DFT results

We ran r2SCAN meta-GGA on CdI2-type VCl2 (P-3m1, no. 164) and found that its E_coh is 4.12 eV atom⁻¹. Experiment gives it a cohesive energy of 3.98 eV per atom (heats of formation). We ran BEEF-vdW on beta-brass (CuZn) and found that its formation energy is -0.09 eV atom⁻¹. In experiments on CuZn (Pm-3m), the formation enthalpy is -23.9 kJ/mol. When CaSi2B2O8 (Pnma, no. 62) is calculated with DFT (PBEsol) (remark: of the electrons alone, at long wavelengths), the refr. index is 1.69 and the linear birefringence is 0.00471. Experiment gives it a refractive index of 1.633 (danburite, at 589 nm) and a size of the birefringence of 0.006 (danburite, single crystal, at 589 nm, approximate, yellow natural gem). We ran HSE06+D3 on zinc-blende HgSe (F-43m, no. 216) and found that its formation energy is -0.28 eV atom⁻¹. When it is measured, the formation enthalpy is -10.4 kcal/mol (298 K). When BaV6O11 (P63/mmc, no. 194) is calculated with HSEsol, the calculated smallest valence-to-conduction band separation at the same k-point is 1.52 eV. We ran G0W0@r2SCAN on ferroelectric LiTaO3 (R3c) (on the r2SCAN structure) and found that its calculated VBM–CBM gap is 5.89 eV. Experimentally, LiTaO3 (R3c) has an optical gap of 4.7 eV (near-stoichiometric ferroelectric LiTaO3, UV-visible-NIR absorption). When NaGe3P3 (Pmc21, no. 26) (structure from r2SCAN relaxation) is calculated with LC-ωPBE, the calculated smallest valence-to-conduction band separation at the same k-point is 6.37 eV. We ran r2SCAN+D4 on LiN3 (C2/m, no. 12) and found that its calculated smallest valence-to-conduction band separation at the same k-point is 4.61 eV. When CuAs2O4 (P42/mbc) is calculated with vdW-DF2, the formation energy is -1.15 eV atom⁻¹. We ran r2SCAN meta-GGA on α-GeS and found that its volume per atom is 22.1 A^3/atom. Experimentally, it has a volume of 20.54 Å³/atom (diffraction). We ran vdW-DF3-opt2 on WOF4 (P-1, no. 2) and found that its formation energy is -2.68 eV atom⁻¹. In the lab, WOF4 (C2/m) shows a formation enthalpy of -1500 kJ/mol (alkaline hydrolysis calorimetry). We ran RPBE on Th3N4 (R-3m, no. 166) and found that its volume per atom is 17.4 A^3/atom. In experiments on it, the volume is 16.96 Å³/atom (diffraction). When Li3Al2 (R-3m, no. 166) is calculated with RPBE, the cell length a is 4.498 Å and the cell parameter along the c axis is 14.275 Å. As measured, it has a = 4.508, c = 14.259 Å. When bcc Fe (Im-3m, no. 229) is calculated with vdW-DF2, the P-wave velocity is 5.66 km/s, the transverse sound velocity is 2.87 km/s and the Debye characteristic temperature is 417 K. Experimentally, it has a longitudinal speed of sound of 5.85 km/s (293 K, isotropic solid), a transverse speed of sound of 3200 m/s, or 3.2 km/s and a Debye temperature of 460 K (calorimetric, fit at T near theta/2). When Heusler Rh2MnSn (Fm-3m, no. 225) is calculated with r2SCAN meta-GGA, the volume per atom is 15.3 A^3/atom. Measurements on it find a volume of 15.27 Å³/atom (diffraction). We ran AM05 on Zn2MoO4(TeO3) (P21, no. 4) and found that its calculated smallest valence-to-conduction band separation at the same k-point is 3.36 eV. When BiTeI (P3m1, no. 156) is calculated with rVV10, the calculated smallest valence-to-conduction band separation at the same k-point is 1.03 eV. Experimentally, BiTeI (P-3m1) has a band gap of 0.38 eV. We ran DFT (PBEsol) on MnI2 (P-3m1) (remark: in its own antiferromagnetic order) and found that its magnetic moment is 0.00 μB per atom. When hcp Cd is calculated with B3LYP, the volume per atom is 24.5 A^3/atom. Measurements on it find a volume of 21.59 Å³/atom (diffraction). When A15-type V3Ge is calculated with r2SCAN meta-GGA, the isotropic modulus of rigidity is 65.6 GPa, the isotropic Young's modulus is 177 GPa, the Poisson's ratio of a randomly oriented polycrystal is 0.350, the elastic modulus C11 is 294 GPa, the elastic modulus C12 is 149 GPa and the elastic modulus C13 is 149 GPa. Experiment gives it a C11 of 297 GPa and a C12 of 104.2 GPa (single crystal, 300 K, ultrasonic pulse technique). When diamond cubic Si is calculated with vdW-DF3-opt2, the cell length a is 5.451 Å. Measurements on it find a = 5.43 Å (face-centred cubic). When hemimorphite (Zn4Si2O7(OH)2·H2O) is calculated with r2SCAN0, the cell length a is 8.396 Å, the lattice parameter b is 10.670 Å and the cell parameter along the c axis is 5.074 Å. As measured, Zn4Si2O7(OH)2·H2O (Imm2) has a = 8.366, b = 10.714, c = 5.113 Å (70 K, diffraction, on the paper's own axes). When monoclinic CsH2PO4 (P21/m, no. 11) is calculated with HSE06+D3, the cell length a is 4.873 Å, the lattice parameter b is 6.271 Å, the cell parameter along the c axis is 7.747 Å and the unit-cell angle β is 107.69 deg. When it is measured, a = 7.912, b = 6.383, c = 4.882 Å (295 K, on the paper's own axes). We ran SCAN on IrSi3 (P63mc) and found that its cell length a is 4.715 Å and its cell parameter along the c axis is 6.287 Å. In experiments on IrSi3 (P63mc), a = 4.35, c = 6.63 Å (hexagonal).